{"compound": "NaAlSiO4", "space_group": "I-4, no. 82", "method": "PBEsol", "V/N [Å³/atom]": 13.4, "measured": "NaAlSiO4 (P32): volume = 13.44 Å³/atom (300 K, diffraction)"}
{"compound": "Al(SeH)Se", "space_group": "Pm, no. 6", "method": "r2SCAN with spin-orbit coupling", "α_R (CBM, r2SCAN) [eV Å]": 0.15, "single-axis share of the spin texture at the conduction band minimum in r²SCAN [%]": 96, "overall weight of one spin axis in the CB-edge spin texture with the r2SCAN meta-GGA [%]": 96, "valley splitting at the valence band maximum (r2SCAN) [meV]": 0.000}